In the lab, unstrained CoPd3 (alloy, Fm-3m) shows a saturation moment per atom of 0.85 μB (magnetic induction).
Task: estimate the DFT-PBEsol result for tetragonal CoPd₃ (space group P4/mmm, No. 123) (-2% (001) biaxial strain).
Answer: net magnetic moment μ 0.68 Bohr magnetons per atom

Task: estimate the DFT-PBEsol result for rhombohedral Sr₂AsCl (space group R3̄m, No. 166) (+1% (0001) biaxial strain) (remark: without LO-TO splitting).
Answer: ω_max(Γ) 161 cm^-1

Q: What does DFT-PBEsol give for rhombohedral Cd₅S₄Se (space group R3m, No. 160)?
A: The theoretical energy band gap is 0.66 eV.

Task: estimate the r2SCAN+D4 result for triclinic Cs₂Sb₂STe₃ (space group P1, No. 1).
Answer: mean clamped-ion dielectric constant 5.892 and static refractive index n(0) averaged over directions 2.427

Task: estimate the r2SCAN+D4 result for orthorhombic In₄Ga₂P₃Sb₃ (space group Pmm2, No. 25).
Answer: E_f -0.25 eV atom⁻¹

Experimentally, unstrained MnTe (P63/mmc) has a volume of 25.70 Å³/atom (300 K, diffraction).
Q: What does optB88-vdW+U give for orthorhombic manganese monotelluride (space group Cmc2₁, No. 36) (+0.8% [100] uniaxial strain)?
A: The cell volume per atom is 33.2 Å3/atom.

Task: estimate the SevenNet-l3i5 (machine-learned potential) result for tetragonal Ni₂CuAl₄ (space group I4/mmm, No. 139).
Answer: E_f -0.45 eV atom⁻¹

Task: estimate the DFT-PBEsol result for SbAsN6 (space group R3).
Answer: electron effective mass 0.53 m_e

Task: estimate the LAK result for tetragonal Rb₅CuO₂Te (space group P4/mmm, No. 123).
Answer: electron effective mass 0.68 m_e

Task: estimate the DFT (LDA) result for monoclinic Ag₄Au₄SeS₃ (space group Cm, No. 8) (remark: doubtful: it includes the strain energy of another functional's geometry).
Answer: mixing enthalpy with respect to P21/m AgAuS and P21/m AgAuSe 4.892 meV per atom

Q: What does PET-OMAD-S+D3(BJ) (machine-learned potential) give for Ba2GeI6 (space group R-3m)?
A: The C44 is 8.57 GPa and the Hill-averaged Poisson ratio is 0.316.

Task: estimate the r2SCAN+SOC result for tetragonal SrCo₂B₂N (space group I4/mmm, No. 139) (under 5 GPa pressure).
Answer: DOS within ~0.2 eV of E_F 0.707 states/eV per atom

Task: estimate the M06-SX result for K2NiF4-type calcium orthosilicate.
Answer: theoretical min. direct gap 7.323 eV

Task: estimate the DFT-HSE06 result for cubic La₃AlS (space group Pm3̄m, No. 221).
Answer: DOS within ~0.2 eV of E_F 0.423 states/eV per atom, Voigt–Reuss–Hill shear modulus 30.38 GPa, Young's modulus (Voigt–Reuss–Hill average) 77.28 GPa, C11 142.7 GPa, C12 13.32 GPa and C44 17.32 GPa

Task: estimate the HLE17 result for rhombohedral ScSb₂InO₆ (space group R3, No. 146).
Answer: electron effective mass 0.86 m_e

Q: What does DFT-PBEsol give for BeZn3SeTe3 (space group Pmm2)?
A: The E_f is -0.43 eV atom⁻¹.